Simulation summary

PET-MAD-S 1.6 (machine-learned potential) run on B19 TiPd (Pmma), ε_[010] = +4.5%, uniaxial finished: strain energy per atom = 14.75 meV atom⁻¹, uniaxial stress σ (positive in tension) = 5.795 GPa
rev-vdW-DF2 run on Ge4SSe3 (Pm) finished: average electron effective mass = 0.25 m₀
LDA run on Cu2Te (Fm-3m), at 6 GPa (remark: doubtful) finished: density of electronic states g(E) within roughly 0.2 eV on either side of the Fermi level = 0.055 states/eV per atom
PBE0 run on ScInN2 (P4/mmm) finished: calculated bandgap = 2.09 eV
SevenNet-0+D3(BJ) (machine-learned potential) run on Mg2GeSiO6 (R3) finished: incompressibility = 179 GPa
MACE-MPA-0 (machine-learned potential) run on Mg2CdZnO4 (Imm2) finished: average volume per atom = 10.9 Å³ per atom
SevenNet-l3i5 (machine-learned potential) run on WMo2 (Fmmm), -0.75% biaxial strain in the (001) plane finished: strain energy per atom = 1.406 meV atom⁻¹, average of the two in-plane principal stresses (tension taken as positive) = -1.913 GPa
PET-MAD-S 1.6 (machine-learned potential) run on KCd4La (F-43m) finished: average volume per atom = 26.6 Å³ per atom
PBE run on CoNi3Si4 (R3) finished: lattice parameter along the a axis = 6.361 Å, c = 7.728 Å, calculated density = 6.390 g/cc, average nearest-neighbor distance = 2.353 Å, smallest first-neighbour distance of cobalt = 2.320 Å, longest center-to-vertex distance in the Co coordination polyhedron = 2.420 Å
PBE+D3(BJ) run on ReMoS2Se2 (P3m1) finished: calculated density = 7.717 g/cc, average nearest-neighbor distance = 2.450 Å, lattice parameter along the a axis = 3.177 Å, c = 24.82 Å, mean bond length between the Re site and its 6 nearest neighbours = 2.499 Å
PBE run on RbLiBa2Cl6 (P4/mmm), at a pressure of 3 GPa finished: average volume per atom = 38.2 Å³ per atom
PET-MAD-S 1.6 (machine-learned potential) run on α-Al2O3 finished: incompressibility = 239 GPa [measured: bulk modulus 239 GPa (powder, X-ray diffraction under hydrostatic compression)]